Simulation summary

Calculations on tetragonal Nb3IrNi2 (P4/mmm) with HSE06 hybrid DFT yield a mean atomic volume of 14.6 Å³/atom.
In experiments on LiInS2 (Pna21), the highest zone-centre phonon is 400 cm⁻¹ (at room temperature, by infrared reflectivity, on a single crystal). Calculations on orthorhombic lithium thioindate (LiInS2) (Pmn21) with PET-OMAD-S (machine-learned potential) (remark: without LO-TO splitting) yield a highest phonon wavenumber at q = 0 (without LO–TO splitting) of 423 cm^-1.
Calculations on VPd2Cu (P4/mmm) with vdW-DF3-opt1 yield a stiffness matrix element C13 of 159.2 GPa, a stiffness matrix element C33 of 257.9 GPa, a stiffness matrix element C44 of 104.1 GPa, a ν (Hill average) of 0.330, a longitudinal sound velocity vl (polycrystalline) of 5.420 km/s and a polycrystalline transverse sound velocity of 2.733 km/s.
With HISS+SOC, we obtain for monoclinic Sr2LaYAg2Se6 (Cm) (same cell size and shape as Sr2YLuAg2Se6) a calculated band gap of 1.58 eV.
Calculations on Al3BSb4 (R3m) with LDA+SOC yield a calculated band gap of 0.00 eV.
In experiments on unstrained CoAl (Pm-3m), the band gap is 0 eV (metallic, no gap). Calculations on β-cobalt aluminide (+1.2% [110]/[001] shear strain) with HSE06 hybrid DFT yield a calculated band gap of 0.00 eV.
With r2SCAN meta-GGA, we obtain for trigonal HfSnPtS6 (P312) (remark: doubtful) a mh* (harmonic average over directions) of 1.117 m₀.
Calculations on rhombohedral SnHgS2 (R-3m) with DFT-LDA (remark: doubtful: it relaxed to a cell whose proportions differ from the given one's by over 8%) yield a bulk modulus B0 of 36 GPa.
With DFT (PBEsol), we obtain for tetragonal Zn2Y6Ga3Si (I4mm) a mean density of states in a window of roughly ±0.4 eV centred on EF of 0.544 states/eV per atom, a VRH shear modulus G of 37.13 GPa, an aggregate Young's modulus Y (VRH) of 95.08 GPa, a stiffness matrix element C11 of 130.9 GPa, a stiffness matrix element C12 of 27.05 GPa and a stiffness matrix element C13 of 57.64 GPa.
With DFT-LDA, we obtain for orthorhombic Na2AgAuF8 (Fmmm) a mh* (harmonic average over directions) of 2.477 m₀, a VRH shear modulus G of 24.81 GPa, an aggregate Young's modulus Y (VRH) of 64.95 GPa, an ω_max(Γ) of the simulation cell of 585.3 cm^-1, a ν (Hill average) of 0.309 and a longitudinal sound velocity vl (polycrystalline) of 4.003 km/s.
Calculations on trigonal MgCd2Te3 (P3m1) with r2SCAN meta-GGA yield a formation energy per atom of -0.73 eV atom⁻¹.
Calculations on trigonal CaZn2O3 (P31m) with DFT (PBEsol) (remark: doubtful) yield a mh* (harmonic average over directions) of 0.910 m₀.